Simulation summary

r2SCAN predicts that the point defect In_Cd (site 2 of 6) in ordered Cd0.75Zn0.25S0.75Te0.25 (P1) (1 out of 12) has a substitutional energy of 1.05 eV. HSE06 predicts that the point defect V_Y⁰ in Ni4Sb2Y (P42/mnm) (28-atom simulation cell) has a density of states N(E) averaged over approximately EF ± 0.4 eV of 0.538 states/eV per atom. HSE06 predicts that the point defect N_O (site 2 of 3) in O6Sn5 (P21/c) (1 out of 24) (remark: doubtful: it includes the strain energy of another functional's geometry) has a substitutional energy of 4.78 eV. MACE-MPA-0 (machine-learned potential) gives AlIn2PdPtRhZr3 (Pm) a formation energy from the elements of -0.77 eV per atom. HISS+SOC gives US2Cl2 (R-3m) a direction-averaged hole mass mh (harmonic mean) of 2.124 m_0. PET-OMat-S (machine-learned potential) gives the point defect Sr_La in BiLa3O6 (R-3) (1 out of 12) a substitutional energy of 2.49 eV. PBEsol predicts that NiO3Sr (Pnma) has a density of states N(E) averaged over approximately EF ± 0.4 eV of 1.069 states/eV per atom. MS-B86bl gives Al2CuPtTi2 (P-6m2) (remark: doubtful: it includes the strain energy of another functional's geometry) a formation energy from the elements of -0.64 eV per atom. r2SCANh gives HfO8Ti2V (Cm) a calculated energy gap between occupied and unoccupied states of 1.981 eV and a largest atomic spin magnetic moment of 0.816 μB. r2SCAN+SOC predicts that Bi substituting for Al in purple plague (AuAl2) (Fm-3m) (1 in 32) (remark: doubtful) has a substitutional energy of 2.05 eV. r2SCAN predicts that Ag3CuGa8V2Zr2 (Fmm2) (remark: doubtful: the cells may be in different spin or electronic states, so their differences needn't come from the stated change) has an average volume per atom of 16.5 Å³ per atom. PET-MAD-S 1.6 (machine-learned potential) predicts that CuRbS2Zn (Cmme) has an average volume per atom of 23.2 Å³ per atom. PBEsol gives the (110) face of Ti2ZnZr3 (P4/mmm) (8.6-Å-thick slab) a surface energy γ of 1.67 J/m². rev-vdW-DF2 gives a 2D sheet of ReS4W (P-1) (layer count 1) (remark: doubtful: the gap is so narrow that the bands may be crossed or inverted) a calculated E_gap of 0.09 eV. PBEsol gives the point defect As_N (site 3 of 4) in Al3Ga2N4P (R3m) (1 out of 12) (remark: doubtful: it relaxed to a cell whose proportions differ from the given one's by over 8%) a substitutional energy of 2.35 eV. PBEsol predicts that the point defect Cd_Si in Cr3Si-type Mo3Si (12.5% Cd substitution) has a density of states N(E) averaged over approximately EF ± 0.4 eV of 0.486 states/eV per atom. vdW-DF2 gives the (10-11) face of Hf6Zn7 (R-3m) (13.3-Å-thick slab) a density of states N(E) averaged over approximately EF ± 0.2 eV of 0.933 states/eV per atom. PBEsol gives the point defect As_Al in AlNbO6Sr2 (Fm-3m) (1 out of 4) a calculated max. energy gap near EF of 1.050 eV and a calculated energy gap between occupied and unoccupied states of 1.050 eV. SevenNet-l3i5 (machine-learned potential) predicts that the point defect Ir_Ru (next to 3 Pt and 9 Ru) in PtRu5 (P-62m) (1 out of 30) has a substitutional energy of -0.01 eV. r2SCAN+D4 gives the point defect Si_P (site 3 of 4) in Al3Ga4P7 (I-4m2) (14.3% Si substitution) (remark: doubtful) a cell spin magnetic moment of 0.143 μB and a largest atomic spin magnetic moment of 0.059 μB. HISS+SOC predicts that the (010) face of CaMg5Se6 (C2/m) (11.7-Å-thick slab) (remark: doubtful: it includes the strain energy of another functional's geometry) has a surface energy γ of 0.85 J/m². HSE06 gives the (100) face of Au4Cu4In (I4/m) (8.0-Å-thick slab) an electron work function of 4.43 eV. HSE06 predicts that the (110) surface of HfTi3C2N2 (P4mm) (6.5 Å film) has an electron work function of 3.17 eV. optB88-vdW predicts that the point defect V_Co⁰ (next to 6 Co, 1 Cu and 7 Ti) in Co4CuTi3 (R-3m) (32-atom simulation cell) has a density of states N(E) averaged over approximately EF ± 0.4 eV of 0.727 states/eV per atom. LDA gives the (100) face of LaP2PdRh (P4/nmm) (6.3-Å-thick slab) (remark: doubtful: it includes the strain energy of another functional's geometry) a surface energy γ of 1.58 J/m². LDA+SOC gives cubic FeO3Sr a density of states N(E) averaged over approximately EF ± 0.4 eV of 0.285 states/eV per atom, a largest atomic spin magnetic moment of 2.629 μB and a largest absolute orbital contribution to an atom's magnetic moment of 0.022 μB. In the lab, it shows an ordered moment of 2.96 μB (cubic perovskite, single crystal, for Fe, 2 K, single-crystal neutron diffraction). HSE06 gives the (10-10) face of Cu2GaPdSc4 (R-3m) (6.6-Å-thick slab) a density of states N(E) averaged over approximately EF ± 0.2 eV of 0.487 states/eV per atom. GAM gives the (110) face of ordered Cs0.2K0.8H (C2/m) (11.5-Å-thick slab) (remark: doubtful: it includes the strain energy of another functional's geometry) a surface energy γ of 0.29 J/m². r2SCAN+D3(BJ) gives vanadium replacing hafnium in Hf2S2Se4Ti (P-3m1) (1 out of 8) a substitutional energy of 2.37 eV. HSE06 predicts that NaCl-type AsPu has a density of states N(E) averaged over approximately EF ± 0.4 eV of 1.161 states/eV per atom, a degree of spin polarisation around EF of 97.87 % and a largest atomic spin magnetic moment of 4.792 μB. Experimentally, it has an ordered moment of 0.58 μB (for Pu). PBEsol gives the (10-10) face of MoSiTi (P-62m) (17.8-Å-thick slab) a calculated E_gap of 0.00 eV. PBEsol predicts that the (10-10) face of ordered LaPd2In0.5Al0.5 (P-3m1) (7.8-Å-thick slab) (remark: doubtful) has a density of states N(E) averaged over approximately EF ± 0.2 eV of 0.614 states/eV per atom.